Simulation summary

hexagonal Sn2Te (P6_3/mmc) by HSE06 → computed VBM–CBM gap 0.00 eV
rhombohedral InAlSb2 (R3m) by HSE06 → computed VBM–CBM gap 1.05 eV
In2Al2AsSb3 (R3m) by MACE-MPA-0 (machine-learned potential) → ΔEf -0.15 eV atom⁻¹
orthorhombic WRh2 (Cmcm) by PBEsol → ΔEf -0.24 eV atom⁻¹
tetragonal CsRbGa2O4 (I-4) by r2SCAN+D4 → harmonic mean of the directional hole effective masses 2.359 m0
tetragonal Hf3TiPd2 (P4mm), -0.8% (001) biaxial strain by PBEsol → mean density of states in a window of roughly ±0.2 eV centred on EF 0.675 states/eV per atom, elastic strain energy 0.761 meV atom⁻¹, mean biaxial stress (tension positive) -0.887 GPa
monoclinic MgZn3S4 (C2/m) by PBEsol → average volume per atom 16.2 Å3/atom
orthorhombic Pt4AgCu5 (Pmmm) by PBEsol → ΔEf -0.09 eV atom⁻¹
rock-salt SnSb (Fm-3m) by r²SCAN → average volume per atom 28.9 Å3/atom; vs lab value: volume = 28.79 Å³/atom (diffraction)
monoclinic NiFe5 (P2/m) by PBEsol (remark: doubtful; without LO-TO splitting) → ω_max(Γ) 299 1/cm
trigonal HfV2S4Se2 (P-3m1) by r2SCAN+rVV10 → net magnetization 0.23 μB per atom
L12 Pt3Ga (Pm-3m) by HSE06 (remark: without LO-TO splitting) → ω_max(Γ) 200 1/cm
tetragonal Ba4CuZn (P4/mmm) by r2SCAN+SOC → average volume per atom 42.2 Å3/atom
tetragonal Ag2PbSiTe4 (I-42m) by PBEsol → ΔEf -0.06 eV atom⁻¹
trigonal Pd2In3 (P-3m1) by SCAN → mean density of states in a window of roughly ±0.2 eV centred on EF 0.268 states/eV per atom
cubic YAg4Ga (F-43m) by PBEsol → ΔEf -0.19 eV atom⁻¹
rock-salt CaSe (Fm-3m), uniaxial strain ∥ [111]: +1% by r²SCAN → cell parameter a 5.953 Å, crystallographic density Dx 3.749 g/cm³, mean distance to the closest neighbouring atom 2.976 Å, minimum first-shell distance around Se 2.976 Å, distance from Se to its farthest first-shell neighbor 2.976 Å, mean transverse normal strain -0.254 %; vs lab value: unstrained CaSe (Fm-3m): a = 5.916 Å (X-ray diffraction); unstrained CaSe (cubic, Fm-3m): density = 3.8 g/cm³ (298 K)
cubic BaSrMg (F-43m) by PBEsol → θD from the mean sound velocity 103.0 K
MgRh2In (P4/mmm) by vdW-DF-cx → average volume per atom 15.8 Å3/atom
RbKBaSrCl6 (R3) by r²SCAN → ΔEf -2.59 eV atom⁻¹
tetragonal zircon BiVO4 (I4_1/amd), uniaxial strain ∥ [100]: +1.6% by PBEsol → minimum optical phonon frequency ω_min at the Γ point (imaginary modes negative) 68.78 1/cm
TiTaAlN (P-6m2) by LDA → average volume per atom 13.1 Å3/atom
orthorhombic Nb2ZnGa5 (Cmmm), with the lattice vectors of Hf2ZnGa5 by HISS+SOC → computed VBM–CBM gap 0.00 eV
cubic HfPdCuSn (F-43m) by PET-MAD-S 1.6 (machine-learned potential) (remark: without LO-TO splitting) → ω_max(Γ) 158 1/cm
trigonal CaMg2As2 (P-3m1) by PET-MAD-S 1.6 (machine-learned potential) → ΔEf -1.14 eV atom⁻¹
monoclinic CdZn3W4O16 (P2) by r²SCAN → cell parameter a 6.816 Å, b-axis lattice constant 5.783 Å, c-axis lattice parameter 6.925 Å, crystallographic density Dx 7.914 g/cm³, mean distance to the closest neighbouring atom 1.874 Å, β (conventional cell) 92.40 degrees
tetragonal Y3Ag (P4/mmm) by r²SCAN → average volume per atom 28.8 Å3/atom
Pt7Ni2 (P-31m), +2.4% biaxial strain in the (11-20) plane by r²SCAN (remark: without LO-TO splitting) → ω_max(Γ) 185 1/cm
trigonal Ti2CuAl3 (P3m1) by PBEsol → mean density of states in a window of roughly ±0.2 eV centred on EF 0.691 states/eV per atom, GH 41.27 GPa, VRH-averaged elastic modulus E 109.6 GPa, C11 153.7 GPa, C12 79.41 GPa, C13 62.52 GPa
KSeBiS (Cm) by AFQMC → atomisation energy per atom 3.041 eV atom⁻¹
orthorhombic LiGaSeS (I2_12_12_1), +0.75% (001) biaxial strain by PBEsol → average volume per atom 21.4 Å3/atom
tetragonal MgZnTe2 (I-42d), -1% (110) biaxial strain by HSE06 → average volume per atom 31.0 Å3/atom